Calculated properties

compound	symmetry	system	method	remark	result	experiment
Cd2AsI	-	sheet, two layers, turned 180°, I over a hollow	PBE+D3(BJ)	doubtful	electron affinity (EA) 4.06 eV	-
CuAu-ordered In0.5Ga0.5Sb	-	superlattice period 1 + 1	DFT-PBE	-	mean atomic volume 33.2 Å³ per atom	-
CdCl2	-	sheet, two layers, parallel, Cl over Cl	SCAN	-	ionization potential (IP) 8.39 eV	-
tetragonal Ta4MoWCo2	P4/mmm	superlattice period 1 + 1	DFT-PBE	-	net magnetization 0.25 Bohr magnetons per atom	-
tetragonal In2AlGaN4	I-4	superlattice period 1 + 1	DFT-PBE	-	mean atomic volume 13.4 Å³ per atom	-
PdBrCl	R-3m	4 + 4 superlattice	vdW-DF-cx	doubtful	electronic DOS in a window of about ±0.4 eV centered on the Fermi energy 1.380 states/eV per atom	-
monoclinic MgCdHg2Te4	Pm	superlattice period 1 + 1	SevenNet-0+D3(BJ) (machine-learned potential)	-	K0 39 GPa	-
monoclinic RuRhCoNi	Pm	superlattice period 1 + 1	DFT-PBE	-	net magnetization 0.59 Bohr magnetons per atom	-
PtSe2	-	sheet, two layers, parallel, Se over Se	DFT (LDA)	-	electron affinity (EA) 4.73 eV	-
La2MnCoSiGe	Pmm2	1 + 1 superlattice	BLYP	doubtful: it includes the strain energy of another functional's geometry	E_f -0.37 eV atom⁻¹	-
L10 CuNi	-	superlattice period 1 + 1	rSCAN	-	directionally averaged bare plasma frequency 5.860 eV; intraband plasma frequency ωp (E ∥ ab) 6.133 eV; Drude plasma energy ħω_p along the c axis 5.272 eV; ⟨ρλ⟩ (orientational average) 6.779 10⁻¹⁶ Ω m²; ρλ perpendicular to the c-axis 5.948 10⁻¹⁶ Ω m²; ρλ along the c-axis 9.407 10⁻¹⁶ Ω m²	-
NbSe2	-	nanosheet, parallel bilayer, Se-on-Se stacking	rev-vdW-DF2	-	electronic DOS in a window of about ±0.2 eV centered on the Fermi energy 0.921 states/eV per atom; adhesion energy between the two layers 0.273 J/m^2	-
trigonal MgSn2I6	P-31m	-	HSE06@PBE	-	computed bandgap energy 1.79 eV	-
Ga4PAsBiSb	Cm	2 + 2 superlattice	PET-OMat-S (machine-learned potential)	-	E_f -0.14 eV atom⁻¹	-
ordered AlSe0.5S0.5	-	nanosheet	PW91	doubtful	electron affinity (EA) 4.03 eV	-
Hg2MgZnS4	P3m1	1 + 1 superlattice	PET-OMat-S (machine-learned potential)	-	K0 53 GPa	-
ScSbTe3	-	sheet, two layers, turned 180°, Te over Sb	DFT-HSE06	doubtful: the step to a band edge, which was taken from another method's bands, may not hold here	electron affinity (EA) 3.33 eV	-
HfSeTe	-	nanosheet, parallel bilayer, Te-on-Se stacking	DFT (LDA)	doubtful	WF 5.15 eV	-
tetragonal ordered K0.5Na0.5Au	P4/mmm	-	DFT-PBEsol	-	mean atomic volume 24.4 Å³ per atom	-
tetragonal Fe2CoRhN	P4/mmm	superlattice period 1 + 1	SevenNet-0 (machine-learned potential)	-	Voigt–Reuss–Hill shear modulus 43.87 GPa; Young's modulus (Voigt–Reuss–Hill average) 121.2 GPa; C11 240.2 GPa; C12 104.7 GPa; C13 130.9 GPa; C33 356.6 GPa	-
TiS2	-	nanosheet	PBE+D3(BJ)	-	WF 5.72 eV	-
TiAl	P-6m2	1 + 1 superlattice	DFT-PBEsol	-	directionally averaged bare plasma frequency 4.702 eV; intraband plasma frequency ωp (E ∥ ab) 5.150 eV; Drude plasma energy ħω_p along the c axis 3.647 eV; ⟨ρλ⟩ (orientational average) 7.676 10⁻¹⁶ Ω m²; ρλ perpendicular to the c-axis 6.511 10⁻¹⁶ Ω m²; ρλ along the c-axis 11.95 10⁻¹⁶ Ω m²	-
monoclinic TaAs2	C2/m	-	DFT-PBE	-	lattice parameter a 9.444 Å; cell length b 3.421 Å; unit-cell edge length c 7.843 Å; calculated density 9.986 g cm⁻³; mean NN distance 2.624 Å; interaxial angle β in the conventional cell 119.7 degrees	a = 9.343, b = 3.386, c = 7.762 Å (monoclinic C2/m, X-ray powder diffraction, on the paper's own axes), density = 10.34 g/cm³ (NbAs2 type, X-ray density, X-ray diffraction)
Ge2SiCAs4O2	P1	1 + 1 superlattice	DFT-PBEsol	-	mean atomic volume 18.4 Å³ per atom	-
tetragonal AgAu	P4/mmm	superlattice period 3 + 3	DFT-PBEsol	-	mean atomic volume 16.8 Å³ per atom	-
trigonal Ga2AlInN2As2	P3m1	superlattice period 1 + 1	PET-OMat-S (machine-learned potential)	-	E_f -0.04 eV atom⁻¹	-
monoclinic InGa3As2Sb2	Pm	-	DFT-PBEsol	-	lattice parameter a 6.946 Å; cell length b 4.232 Å; unit-cell edge length c 7.325 Å; calculated density 5.532 g cm⁻³; mean NN distance 2.527 Å; interaxial angle β in the conventional cell 90.14 degrees	-
WSSe	-	nanosheet, bilayer, parallel stacking, Se above a hollow site	DFT-PBE	doubtful	ionization potential (IP) 5.61 eV	-
WReP2	Pmm2	-	revPBE	-	mean atomic volume 14.7 Å³ per atom	-
tetragonal YCu2SiGe	I4mm	-	SevenNet-l3i5 (machine-learned potential)	-	E_f -0.56 eV atom⁻¹	-
trigonal V4C2AsP	P-3m1	superlattice period 2 + 2	WC	doubtful: it includes the strain energy of another functional's geometry	E_f -0.68 eV atom⁻¹	-
Pd4SnPbGe2	Pm	1 + 1 superlattice	PET-OMat-S (machine-learned potential)	-	Voigt–Reuss–Hill shear modulus 33.50 GPa; Young's modulus (Voigt–Reuss–Hill average) 90.64 GPa; highest zone-center phonon frequency of the computed cell 210.9 cm^-1; Voigt-Reuss-Hill Poisson ratio ν_VRH 0.353; polycrystalline longitudinal sound velocity 3.852 km/s; aggregate shear-wave velocity VS 1.837 km/s	-